First-principles data

CuGa2In2O8Zn (space group Pm, #6), uniaxial strain ε = +1% along [010] by PBEsol+DMFT -> theoretical band gap 2.0 eV
Bi2Ge3Te6 (space group R-3m, #166) by LDA -> theoretical band gap 0.7 eV; vs expt.: band gap 0.24 eV (0 K)
Heusler Co2FeGe (space group Fm-3m, #225) by LDA -> mean Fermi velocity 1.814 10⁵ m/s, spin polarisation near the Fermi level -71.27 %, largest spin moment on one atom 2.655 μB
AlCl6Sb (space group C2/m, #12) by DD-r2SCANH -> theoretical band gap 6.2 eV
AlPd7 (space group Fm-3m, #225) by PBEsol -> bulk modulus 199 GPa
TiTaRu2Ga4 (space group P4mm) by r2SCAN -> theoretical band gap 0.0 eV
CsLiSn4Cl10 (space group I422) by MACE-MPA-0 (machine-learned potential) -> formation energy -1.3 eV per atom
Mo3Se2Te6Ti (space group P3m1, #156), (0001) in-plane biaxial strain of -0.5% by r2SCAN+rVV10 -> strain normal to the (0001) plane 0.264 %
Ga2MnNiSr (space group C2, #5) by PET-OMat-S (machine-learned potential) (remark: without LO-TO splitting) -> highest zone-center phonon 250 cm⁻¹
CsLiTe2Zn (space group I-4m2, #119) by PBEsol -> bulk modulus 23 GPa
CoPt (space group R-3m, #166), at a pressure of 10 GPa by r2SCAN -> volume 13 Å³ per atom; vs expt.: CoPt (P4/mmm) at ambient pressure: volume 13.34 Å³/atom (diffraction)
TiFe2Ga5 (space group I4/mmm) by PBEsol -> magnetic moment 0.4 μB per atom